Computed values

MnCr2SiSe6 (space group No. 146) ((0001) biaxial strain, ε = +1%) was studied in DFT (PBEsol), where its magnetization M equals 0.94 Bohr magnetons per atom.
Within DFT (PBEsol), Mn2IrRu2PtAl2 (space group No. 115) is found to have an aggregate shear-wave velocity V_S of 3.086 km s⁻¹ and an elastic Debye temperature θ_D of 432.7 K.
Within r2SCAN meta-GGA, a two-dimensional (2D) nanosheet of Zr3TeSeS4 is found to have an orientationally averaged effective hole mass (harmonic average) of 0.272 m₀.
Within DFT (PBEsol), Ga2Al2NP3 (space group No. 8) (remark: doubtful: the gap is so narrow that the bands may be inverted) is found to have an electron band mass of 0.33 m₀.
CsLuCdS3 (space group Cmcm) was studied in DFT (PBEsol), where its orientationally averaged effective hole mass (harmonic average) equals 0.606 m₀.
Ca4Zr3O10 (space group I4/mmm) (at 4 GPa) was studied in DFT (PBEsol), where its electron band mass equals 0.51 m₀.
Cu2CrGeSe4 (space group No. 31) was studied in MACE-MPA-0 (machine-learned potential), where its mean atomic volume equals 22.9 Å3/atom.
Within DFT (PBEsol), Au3Mg (space group No. 139) is found to have a N(E) within ~0.2 eV of E_F of 0.299 states/eV per atom and an average electron speed at the Fermi level of 11.26 10⁵ m/s.
Cd3Zn4SSe6 (space group Cm) (+0.75% uniaxial strain along [010]) was studied in PET-OMat-S (machine-learned potential), where its total energy per atom referenced to zero strain equals 0.273 meV per atom and its applied uniaxial stress (σ > 0 for tension) equals 0.443 GPa.
Within revTPSS, CrMoO6 (space group P4/mmm) is found to have a N(E) within ~0.2 eV of E_F of 0.487 states/eV per atom.
Ti2RuNiSb2 (space group No. 122) was studied in HSE06 hybrid DFT, where its computed minimum vertical band gap equals 0.998 eV.
Within MACE-MPA-0 (machine-learned potential), pilsenite (Bi4Te3) (space group No. 166) is found to have a mean atomic volume of 36.4 Å3/atom. As measured, Bi4Te3 (R-3m) has a volume of 34.22 Å³/atom (diffraction).
Within MS0, AgSn2Se3 (space group Immm) (+2% biaxial strain in the (001) plane) is found to have a N(E) within ~0.2 eV of E_F of 0.356 states/eV per atom.
Ca3PdGa3Ge2 (space group No. 189) ((0001) biaxial strain, ε = +3%) was studied in HSE06 hybrid DFT, where its computed bandgap equals 0.00 eV.
SnBi3O7 (space group No. 20) was studied in DFT (PBEsol), where its mean atomic volume equals 14.5 Å3/atom.
V2AlC (space group No. 166) was studied in PET-OMat-S (machine-learned potential), where its mean atomic volume equals 12.3 Å3/atom.
Within r2SCAN meta-GGA, LiBrF6 (space group No. 166) is found to have an orientationally averaged effective hole mass (harmonic average) of 3.724 m₀.
Sr2Ni3ZnGe4 (space group No. 115) (at the lattice parameters of Sr2Pt3ZnGe4) was studied in HSE12, where its computed bandgap equals 0.00 eV.
Mo2NbSnS8 (space group No. 38) (uniaxial strain ∥ [001]: -1.6%) was studied in HSE12, where its computed bandgap equals 0.00 eV.
Within PET-OMat-S (machine-learned potential), Fe2Co3Ge (space group No. 12) is found to have a minimum optical phonon frequency ω_min at the Γ point (imaginary modes negative) of 111.2 1/cm.
L12 Pd3Sn (space group No. 221) ((111) biaxial strain, ε = +1.5%) was studied in DFT-LDA, where its mean atomic volume equals 15.5 Å3/atom. Experiment gives unstrained Pd3Sn (Pm-3m) a volume of 15.61 Å³/atom (diffraction).
PdPbS4 (space group No. 10) was studied in optPBE-vdW, where its computed bandgap equals 0.00 eV.
Fe13CoIr2 (space group No. 123) was studied in r2SCAN meta-GGA, where its enthalpy of formation equals -0.12 eV/atom.
AgCu2In4 (space group No. 166) was studied in PET-OMat-S (machine-learned potential), where its mean atomic volume equals 21.6 Å3/atom.
Within HSE06 hybrid DFT, AgI3 (space group No. 166) (at 4.5 gigapascals) is found to have a mean atomic volume of 34.0 Å3/atom.
Within vdW-DF-cx, Ba3SrAu2O (space group No. 12) (uniaxially strained by +1% along [010], zero transverse strain) is found to have a computed bandgap of 0.00 eV.
Within GW (G0W0 from PBE), PbTaNO2 (space group No. 123) (at the lattice parameters of BaTaNO2) is found to have a computed minimum vertical band gap of 1.304 eV.
UCd2O5 (space group C2/c) (+3% biaxial strain in the (001) plane, other dimensions held) was studied in r2SCAN meta-GGA, where its total (electronic + ionic) dielectric constant equals 16.0.
Within DFT (PBEsol), CoPd4 (space group No. 87) (spins antiparallel between neighbouring (001) planes) is found to have a magnetization M of 0.00 Bohr magnetons per atom.
Within r2SCAN meta-GGA, Fe6Ga2N (space group No. 123) ((001) biaxial strain, ε = +2.4%) (remark: doubtful) is found to have a mean atomic volume of 11.8 Å3/atom.
C20H16Br2 (space group P-1) was studied in HSE06+D3, where its mean atomic volume equals 10.7 Å3/atom. Measurements on it find a volume of 10.60 Å³/atom (133 K, diffraction).
Within r²SCAN+rVV10, CuN3 (space group I41/amd) (at 2 GPa) is found to have an a of 7.586 Å, a cell length c of 5.887 Å, a calculated density of 4.140 g/cm3, a mean nearest-neighbour (NN) spacing of 1.377 Å, a shortest center-to-vertex distance in the Cu coordination polyhedron of 1.949 Å and a largest Cu–ligand distance in the first coordination shell of 1.949 Å. In experiments on CuN3 (I41/a) at ambient pressure, the density is 3.26 g/cm³.